First-principles data

| Crystal | Symmetry | System | Theory | Remark | ω_max(Γ) [1/cm] | experimental value |
|---|---|---|---|---|---|---|
| monoclinic Fe₂Pd₈Ru | C2/m | - | MACE-MPA-0 (machine-learned potential) | without LO-TO splitting | 196 | - |
| tetragonal CoAl₂ | I4/mmm | - | MACE-MPA-0 (machine-learned potential) | without LO-TO splitting | 437 | - |
| cubic ScAuPd₄ | F4̄3m | - | PET-OMat-S (machine-learned potential) | without LO-TO splitting | 317 | - |
| monoclinic Mg₆TeSe₅ | C2/m | - | r2SCAN meta-GGA | without LO-TO splitting | 332 | - |
| rhombohedral Sb₈S₉ | R3̄m | - | SevenNet-l3i5+D3(BJ) (machine-learned potential) | without LO-TO splitting | 285 | - |
| RbCuF6 | R-3 | - | PET-MAD-S 1.6 (machine-learned potential) | without LO-TO splitting | 672 | - |
| FePt2Ga | P4/mmm | - | DFT (PBEsol) | without LO-TO splitting | 219 | - |
| cubic FeNi₃S₄ | P4̄3m | - | DFT (PBEsol) | without LO-TO splitting | 405 | - |
| monoclinic Cd₃Mg₃S₄Se₂ | C2/m | - | MACE-MPA-0+D3(BJ) (machine-learned potential) | without LO-TO splitting | 282 | - |
| rhombohedral MgLa₂SiO₆ | R3̄ | - | SevenNet-0 (machine-learned potential) | without LO-TO splitting | 742 | - |
| CaPS3 | R-3 | - | PET-OMat-S+D3(BJ) (machine-learned potential) | without LO-TO splitting | 566 | - |
| monoclinic Bi₄Sb₂Se₉ | Cm | - | PET-OMat-S+D3(BJ) (machine-learned potential) | without LO-TO splitting | 190 | - |
| triclinic C₁₀H₁₂Br₂CuN₄O₂ | P1̄ | 1 GPa | r²SCAN+D3(BJ) | without LO-TO splitting | 3233 | - |
| tetragonal MgZnInAl₂ | I4mm | - | DFT (PBEsol) | without LO-TO splitting | 290 | - |
| beta′-AgCd | - | (001) in-plane biaxial strain of +0.75% | PET-OMat-S (machine-learned potential) | without LO-TO splitting | 122 | - |
| tetragonal MgCdCo₂Te₄ | I4̄m2 | - | MACE-MPA-0 (machine-learned potential) | without LO-TO splitting | 226 | - |
| CsTaCl6 | F-43m | - | DFT (PBEsol) | without LO-TO splitting | 369 | - |
| ZnSiO3 | Ibam | - | r2SCAN meta-GGA | without LO-TO splitting | 1126 | - |
| SiGe | P-6m2 | +0.75% biaxial strain in the (10-10) plane | GFN1-xTB (tight binding) | without LO-TO splitting | 359 | Si0.5Ge0.5 (diamond-type random alloy, Fd-3m): highest zone-centre phonon 490 cm⁻¹ (film, 300 K, Raman scattering) |
| hexagonal Zr₄GeCdC₂ | P6̄m2 | - | PET-MAD-S 1.6 (machine-learned potential) | without LO-TO splitting | 565 | - |
| trigonal Cd₃Hg₃S₂Te₄ | P3m1 | - | PET-OMat-S (machine-learned potential) | without LO-TO splitting | 252 | - |
| AlBiS | Cmc21 | - | PET-OMat-S (machine-learned potential) | without LO-TO splitting | 414 | - |
| tetragonal MoRu₄Al₃ | P4/mmm | - | HSE06 hybrid DFT | without LO-TO splitting | 389 | - |
| MgSiO3 | Pbca | - | DFT (PBEsol) | without LO-TO splitting | 1121 | highest zone-centre phonon 1152 cm⁻¹ (60 K, polarised infrared reflectance) |